Calculated properties

cubic LuCu₅ [F4̄3m, cubic], v_Lu× center, 24-atom cell, Cu-rich by DFT-PBE → E_f 2.14 eV
Pb2Bi2Te5 [P-3m1], Al substituting for Pb, 1 in 8 by rVV10 → energy of substitution 0.27 eV
cubic platinum (Pt) [Fm3̄m, cubic], (110) surface plane, 4.2 Å film by DFT (r2SCAN) → electron work function 5.34 eV [experimental value: work function 5.84 eV (single crystal, (110) face, field emission)]
monoclinic Sn₂Si₃C₄Ge [Cm, monoclinic], v_C× center (site 2 of 4), 30-atom cell, from the pure elements by AM05 (remark: doubtful: it includes the strain energy of another functional's geometry) → E_f 0.85 eV
GeSi7 [P3m1], Bi substituting for Ge, 1 in 4 by SevenNet-0 (machine-learned potential) → energy of substitution 1.13 eV
tetragonal In₂GaAs₃ [I4̄m2, tetragonal], (100) surface plane, 6.3 Å film by PW91 (remark: doubtful: it includes the strain energy of another functional's geometry) → surface energy 0.51 J/m²
zircon-type calcium chromate by DFT-PBE → unit cell dimension a 7.334 angstrom, c-axis lattice parameter 6.304 angstrom [experimental value: a = 7.242, c = 6.29 Å (chromatite)]
FeCo₃, thin film exposing the (001) face, about 8 Å thick ({111} on the underlying cubic axes), with Cu for the outermost Fe by DFT-PBE → total magnetic moment per atom 1.23 μB/atom
monoclinic Sn₄Se₂TeS [C2/m, monoclinic] by DFT-PBEsol → mass density 6.161 g/cm3, avg. NN distance r_NN 2.951 angstrom, unit cell dimension a 14.09 angstrom, b 4.232 angstrom, c-axis lattice parameter 7.264 angstrom, angle β between the conventional lattice vectors a and c 99.47 deg
orthorhombic iron monoboride (FeB) [Pnma, orthorhombic] by SevenNet-0 (machine-learned potential) → volume per atom 8.0 Å³ per atom [experimental value: volume 8.23 Å³/atom (300 K, diffraction)]
ZnO [F-43m], (110) surface, 8.2 Å film by DFT (LDA) → CBM depth below vacuum 5.19 eV [experimental value: ZnO (P63mc): electron affinity 4.35 eV (approximate)]
PtPdGe2 [P21], neutral Pt-on-Pd antisite, 32-atom cell by DFT-PBEsol → mean outward relaxation of the nearest neighbours around the defect 0.007 angstrom, maximum displacement of a host atom from its unrelaxed position 0.046 angstrom
FeCo₂Ni₂, thin film exposing the (100) face, about 11 Å thick (on the ordered crystal's own axes), with Pt for the outermost Co by DFT (r2SCAN) → electron work function 5.21 eV
Ca2CuO3 [Immm], (001) surface, 18.1 Å film by DFT-PBEsol → surface energy 0.87 J/m²
monoclinic Ga₃As₂PO₁₂ [C2, monoclinic] by DFT-PBEsol (remark: doubtful) → hole effective mass m_h* harmonically averaged over directions 5.715 mₑ
wurtzite magnesium telluride, (112̄0) surface plane, 20.5 Å film by hybrid DFT (HSE06) → calculated energy band gap 3.38 eV [experimental value: bulk MgTe (β, wurtzite, P63mc): band gap 3.49 eV (direct)]
chalcopyrite silver indium telluride, (110) surface plane, 6.7 Å film by DFT-PBE → calculated energy band gap 0.75 eV [experimental value: bulk AgInTe2 (I-42d): band gap 0.96 eV]
tetragonal ordered Sc₀.₅In₀.₅N [P4/mmm, tetragonal], (110) surface plane, 4.5 Å film by hybrid DFT (HSE06) → calculated direct band gap 1.578 eV
orthorhombic CdZn₂Se₃ [Imm2, orthorhombic], (010) surface plane, 6.2 Å film by PBE0@PBE → calculated energy band gap 3.24 eV
cuprite (dicopper oxide), Cd_Cu center, 1 in 16 by DFT-PBE → calculated widest gap in the density of states around E_F 0.236 eV, calculated energy gap between occupied and unoccupied states 0.000 eV [experimental value: undoped Cu2O (Pn-3m): band gap 2.02 eV]
baddeleyite titania, (001) surface plane, 10.0 Å film by DFT-PBE → CBM depth below vacuum 4.90 eV [experimental value: TiO2 (rutile, P42/mnm): electron affinity 4 eV]
tetragonal CaIn₂Si₂ [P4mm, tetragonal], Mg_In center, 25% Mg by DFT (LDA) (remark: doubtful) → density of states within about 0.4 eV of the Fermi energy 0.273 states/eV per atom
rhombohedral Bi₂Te₂Se [R3̄m, rhombohedral], 2D slab, 3 layers by PBE+D3(BJ) → energy of cleavage 0.44 J/m²
trigonal InAl₂P₂As [P3m1, trigonal] by PET-OMat-S (machine-learned potential) → arithmetic mean of the Voigt and Reuss shear moduli 36.45 GPa, Hill-averaged Young's modulus 92.66 GPa, elastic stiffness c11 119.9 GPa, elastic stiffness c12 41.26 GPa, elastic stiffness c13 36.80 GPa, elastic stiffness c33 137.8 GPa